First-principles data

- ordered WSe1.75Te0.25 (space group Cm, #8), ε_biax = +2.4% in the (100) plane: GFN1-xTB (tight binding) calculated bandgap energy 0.99 eV
- GeSiO4 (space group P-421m), +2% biaxial strain in the (001) plane, other dimensions held: HSE06@PBE calculated bandgap energy 4.51 eV
- TaNbO5 (space group P1, #1): DFT-PBE calculated bandgap energy 2.74 eV
- CdInAlO4 (space group R3m, #160), under uniaxial strain of -1.5% in the [0001] direction: DFT-PBEsol calculated bandgap energy 1.11 eV
- Th5Sb3 (space group P63/mcm, #193), at 8 gigapascals: DFT-PBEsol calculated bandgap energy 0.00 eV
- ordered Mg0.75Zn0.25O (space group P4/mmm, #123), under uniaxial strain of -4.5% in the [001] direction: DFT-PBEsol calculated bandgap energy 2.91 eV
- WSe2, atomically thin sheet: DFT-PBE calculated bandgap energy 1.68 eV
- Cs2AgYCl6 (space group Fm-3m): RPBE calculated bandgap energy 3.99 eV
- ScTaCdAs (space group Pmmn, #59), using the ScTaZnAs cell parameters: DFT-r2SCAN calculated bandgap energy 0.00 eV
- ordered AlP0.25As0.75 (space group R3m, #160), biaxially strained by +3% in the (0001) plane, cell otherwise fixed: DFT (LDA) calculated bandgap energy 1.40 eV
- ordered Cd0.5Zn0.5Se (space group P3m1, #156): HSE06@PBE calculated bandgap energy 1.64 eV; vs expt.: Cd0.5Zn0.5Se (alloy, F-43m): band gap 2.1 eV (experimental value quoted from Adachi's 2009 compilation)
- InTiF4 (space group P-43m, #215): DFT-HSE06 calculated bandgap energy 0.46 eV
- ordered GaSe0.5S0.5, atomically thin sheet: PBE0@PBE calculated bandgap energy 3.57 eV
- PbSnO3 (space group P4mm, #99): GW (G0W0 from PBE) calculated bandgap energy 2.59 eV; vs expt.: PbSnO3 (Fd-3m): band gap 2.8 eV (powder, UV-vis diffuse reflectance)
- rocksalt ZrAs, ε_biax = +0.5% in the (001) plane: DFT-PBEsol calculated bandgap energy 0.00 eV; vs expt.: unstrained ZrAs (P63/mmc): band gap 0 eV (metallic, no gap)
- ordered LiCl0.5Br0.5 (space group P3m1, #156): DFT-r2SCAN calculated bandgap energy 5.77 eV
- Mg3SbH3 (space group Pm-3m, #221): DFT-PBEsol calculated bandgap energy 1.35 eV
- NbVMo2S8 (space group P-6m2, #187): DFT (LDA) calculated bandgap energy 0.00 eV
- CdSc2S4 (space group I-4, #82), using the CdAl2S4 cell parameters: HSE03 calculated bandgap energy 3.02 eV; vs expt.: unstrained CdSc2S4 (spinel, Fd-3m): optical gap 2.3 eV (optical absorption)
- Li3Ga (space group Fm-3m), -0.5% uniaxial strain along [111]: DFT (LDA) calculated bandgap energy 0.00 eV
- Cs4ZnCl6 (space group Im-3m, #229): PBE0@PBE calculated bandgap energy 6.03 eV
- AgCrS2 (space group R3m, #160): DFT-PBEsol calculated bandgap energy 0.49 eV
- Cr3MnSe4 (space group P2/m, #10), under uniaxial strain of +2.4% in the [100] direction: DFT-PBEsol calculated bandgap energy 0.00 eV
- TaNbCN (space group Pm, #6), biaxially strained by +2% in the (001) plane, cell otherwise fixed: PW91 calculated bandgap energy 0.00 eV